{"compound": "Cu4PdNiSn2", "space_group": "Pmm2", "system": "-1% biaxial strain in the (001) plane", "method": "r2SCAN", "V/N [Å3/atom]": 14.0}
{"compound": "rock salt zinc oxide", "method": "LDA", "ΔHf [eV/atom]": -1.59, "measured": "ZnO (zincite, P63mc): formation enthalpy = -348 kJ/mol (298 K)"}
{"compound": "Sb2Se3", "space_group": "Pnma", "system": "-1% biaxial strain in the (100) plane", "method": "PBE+D3(BJ)", "hole effective mass (harmonic mean over directions) [m_0]": 0.406, "strain energy [meV per atom]": 1.423, "average in-plane stress (tensile positive) [GPa]": -0.844}
{"compound": "Ag2MnN2", "space_group": "P-3m1", "method": "PBEsol", "ΔHf [eV/atom]": 0.28}
{"compound": "rhombohedral Rb2MgC2O6", "space_group": "R-3m, No. 166", "method": "MACE-MPA-0 (machine-learned potential)", "wavenumber of the lowest-lying optical phonon at the Brillouin zone centre (negative if imaginary) [cm^-1]": 74.35}
{"compound": "orthorhombic MnFeNi2", "space_group": "Pmmm, No. 47", "system": "+1.5% biaxial strain in the (010) plane", "method": "MEAM (force field)", "strain energy [meV per atom]": 3.244, "average in-plane stress (tensile positive) [GPa]": 2.932}
{"compound": "orthorhombic Ba2SbNbO6", "space_group": "Amm2, No. 38", "system": "at 7.5 GPa", "method": "r2SCAN", "lattice parameter along the a axis [Å]": 8.239, "length of lattice vector b [Å]": 5.866, "cell length c [Å]": 5.869, "mass per unit volume [g/cm^3]": 6.853, "avg. NN distance rNN [Å]": 2.167, "average distance from the Sb site to its 6 nearest neighbors [Å]": 2.111}
{"compound": "LaNi3", "space_group": "R-3m", "system": "at 12 GPa", "method": "PBEsol", "V/N [Å3/atom]": 13.5, "measured": "LaNi3 (R-3m) at ambient pressure: volume = 15.56 Å³/atom (diffraction)"}
{"compound": "full-Heusler TiCo2Sn", "method": "LDA", "remark": "doubtful", "average DOS within approximately ±0.2 eV of the Fermi level [states/eV per atom]": 0.772, "near-EF spin polarization [%]": -4.48}
{"compound": "calcium oxide (CaO)", "method": "r2SCAN", "hole effective mass (harmonic mean over directions) [m_0]": 0.884}
{"compound": "tetragonal CoNiCuAl", "space_group": "I-4m2, No. 119", "method": "WC", "average DOS within approximately ±0.2 eV of the Fermi level [states/eV per atom]": 1.215, "avg. Fermi velocity vF [10⁵ m/s]": 1.825, "near-EF spin polarization [%]": -62.35, "maximum local spin moment [μB]": 0.691}
{"compound": "K3TaNb2O9", "space_group": "P4mm", "system": "+3% uniaxial strain along [110], other dimensions held", "method": "HSE06@PBE", "calculated minimum direct band gap [eV]": 4.002}
{"compound": "InGaSe3", "system": "ultrathin sheet, +2% uniaxial strain in its plane, at right angles to a shortest lattice vector", "method": "PBE", "calculated bandgap energy [eV]": 0.32}
{"compound": "orthorhombic NiAuSn8", "space_group": "C222, No. 21", "system": "+1.2% biaxial strain in the (100) plane", "method": "PBEsol", "V/N [Å3/atom]": 23.9}
{"compound": "magnesium scandium sulfide thiospinel", "system": "started as I-42d", "method": "MS2", "remark": "doubtful: it includes the strain energy of another functional's geometry", "ΔHf [eV/atom]": -2.01}
{"compound": "trigonal ordered Ga0.5Al0.5N", "space_group": "P3m1, No. 156", "system": "P3m1 order with 50% unlike pairs", "method": "PET-OMAD-S (machine-learned potential)", "V/N [Å3/atom]": 10.9}